First-principles data

Calculations on Mn3HfP2 (I4mm, no. 107) with GGA-PBEsol yield a density of states within about 0.2 eV of the Fermi level of 0.645 states/eV per atom, a spin polarisation near the Fermi level of -0.09 %, a shear modulus (Hill average) of 93.09 GPa, a Young's modulus (Hill average) of 238.2 GPa, an elastic constant C11 of 268.9 GPa and an elastic constant C12 of 145.5 GPa.

Calculations on C3Si (Pmma, no. 51) with SevenNet-l3i5 (machine-learned potential) (remark: doubtful: it relaxed to a cell whose proportions differ from the given one's by over 8%) yield a formation energy of 0.4 eV per atom.

Calculations on Mg2ZnO3 (P-3m1) with PET-OMat-S+D3(BJ) (machine-learned potential) yield a volume of 10 Å³ per atom.

With GGA-PBEsol, we obtain for Eu3LaPo4 (Pm-3m, no. 221) a volume of 35 Å³ per atom.

Calculations on La4S2TeSeH4 (C2/m, no. 12) (+1.5% (010) biaxial strain, out-of-plane dimension fixed) with DSH+SOC yield a theoretical smallest direct gap of 2.972 eV.

With r²SCAN, we obtain for NaGeP (R3m) a hole mass (harmonic mean over directions) of 0.447 m_e.

With PET-MAD-S 1.6+D3(BJ) (machine-learned potential), we obtain for LaFI2 (P63/mmc, no. 194) a volume of 31 Å³ per atom.

Calculations on ordered Sr0.5Ca0.5Te3 (P-4, no. 81) with r²SCAN (remark: doubtful) yield a static dielectric constant of 46.

With OFR2, we obtain for CrTiSi3C5 (P3m1) a volume of 11 Å³ per atom.

With LDA, we obtain for δ′-NbN (P63/mmc) (at 10 GPa) a volume of 10 Å³ per atom. As measured, NbN (P63/mmc) at ambient pressure has a volume of 10.55 Å³/atom (diffraction).

Calculations on MgYPtGe2 (I-4m2) with HSE yield a volume of 19 Å³ per atom.

Calculations on Sr2Ag3NaS4 (Cm, no. 8) with LDA yield a theoretical band gap of 0.9 eV.